r²SCAN run on LaIn6Sn (Cmmm) finished: calculated bandgap = 0.00 eV
r2SCAN+rVV10 run on Ca3Pd4Bi8 (Pbam) finished: calculated bandgap = 0.00 eV [measured: band gap = 0 eV (orthorhombic Ca3Pd4Bi8 type, metallic, no gap)]
HSE06 run on C6H12O (Pc) finished: calculated bandgap = 7.16 eV
GW (G₀W₀@r2SCAN) run on RhBO3 (R-3c) finished: calculated bandgap = 2.79 eV
r2SCAN+rVV10 run on Na2NpI8 (C2/m) finished: calculated bandgap = 0.00 eV
HSE06 run on Sc2SiTe (R-3m) finished: calculated bandgap = 0.00 eV
HSE06 run on Rb2VCl5 (Fmm2) finished: calculated bandgap = 3.02 eV
HSE06 run on SrCuTeO5 (C2/c) finished: calculated bandgap = 3.17 eV
r²SCAN run on NdCu6O8Cl (Fm-3m) (remark: 4f levels left out) finished: calculated bandgap = 0.00 eV
HSE06 run on K2TlLaBr6 (R3) finished: calculated bandgap = 4.81 eV
HSE06 run on CsUF5 (Imma) finished: calculated bandgap = 3.74 eV
HSE06 run on C13H14O3S2 (P2_1) finished: calculated bandgap = 4.29 eV
HSE06 run on TaTeS (P2_1/m) finished: calculated bandgap = 0.00 eV
HSE06 run on NaCaGeBr5 (C2/c) finished: calculated bandgap = 4.03 eV
r²SCAN run on Mg5RhAu4 (P4/mmm) finished: calculated bandgap = 0.00 eV
HSE06 run on MnSnF4 (C2/c) finished: calculated bandgap = 4.05 eV
HSE06 run on AcAl(PO4)2 (C2/m) finished: calculated bandgap = 6.92 eV
r²SCAN run on BaNi5InP2 (P4/mmm) finished: calculated bandgap = 0.00 eV
r²SCAN run on ordered CsRb0.5K0.5TeO3 (P-3m1) finished: calculated bandgap = 3.84 eV
HSE06 run on AgRu(PO4)2 (C2/m) finished: calculated bandgap = 0.35 eV
HSE06 run on bismuth zinc titanate (Bi2ZnTiO6) (I4mm) finished: calculated bandgap = 2.72 eV
r2SCAN+U run on LiMg2MnO4 (I-4m2) finished: calculated bandgap = 0.00 eV
HSE06 run on AgCu2AsTe4 (I-42m) finished: calculated bandgap = 0.06 eV
HSE06 run on Na3PaPu2N6 (C2/m) finished: calculated bandgap = 1.37 eV
r2SCAN+rVV10 run on Tl2UO2S2 (C2/m) finished: calculated bandgap = 1.05 eV
r²SCAN run on Ti3IrN (Cmcm) finished: calculated bandgap = 0.00 eV
HSE06 run on Ba3MnGe2O8 (P-3m1) finished: calculated bandgap = 4.44 eV
HSE06 run on LaGaOS2 (Pbcm) finished: calculated bandgap = 3.04 eV [measured: band gap = 3.0 eV (diffuse reflectance)]
r²SCAN run on CaPd8Zn4 (I4/mmm) finished: calculated bandgap = 0.00 eV
HSE06 run on Mohr's salt ((NH4)2Fe(SO4)2·6H2O) finished: calculated bandgap = 4.22 eV
HSE06 run on Pd4Pt (R-3m) finished: calculated bandgap = 0.00 eV
r²SCAN run on Tl3Cd2F7 (I4/mmm) finished: calculated bandgap = 4.15 eV